[DFT (r2SCAN)] Ba2PbZr3O9 [C2], +3.6% biaxial strain parallel to (100), zero out-of-plane strain (remark: doubtful): hole effective mass mh* harmonically averaged over directions = 1.287 m₀
[PET-OMat-S (machine-learned potential)] MnFe5In4 [P4/mmm] (remark: without LO-TO splitting): highest optical phonon frequency at Γ = 251 cm-1
[AM05] ordered GaP0.8Sb0.2 [R3m] (remark: doubtful: it includes the strain energy of another functional's geometry): E_f = -0.30 eV atom⁻¹
[PET-MAD-S 1.6 (machine-learned potential)] Pt4Cu3 [I4/mmm]: E_f = -0.11 eV atom⁻¹
[DFT (r2SCAN)] cubic barium zirconium oxide [Pm-3m]: Voigt–Reuss–Hill shear modulus = 101.0 GPa, aggregate Young's modulus Y (VRH) = 251.2 GPa, stiffness matrix element C11 = 321.4 GPa, stiffness matrix element C12 = 84.88 GPa, stiffness matrix element C44 = 90.81 GPa [experiment: shear modulus 97.2 GPa (polycrystal, 96% dense, 298 K), Young's modulus 240.5 GPa (polycrystal, 96% dense, 298 K)]
[EAM (force field)] TiWAl6 [C2/m] (remark: doubtful: it relaxed to a cell whose proportions differ from the given one's by over 8%): average volume per atom = 16.8 Å³/atom
[DFT (LDA)] Ga2Te2ClBr [Cm]: theoretical Eg (direct) = 1.356 eV
[DFT (r2SCAN)] CsInBiH [P3m1]: average volume per atom = 33.7 Å³/atom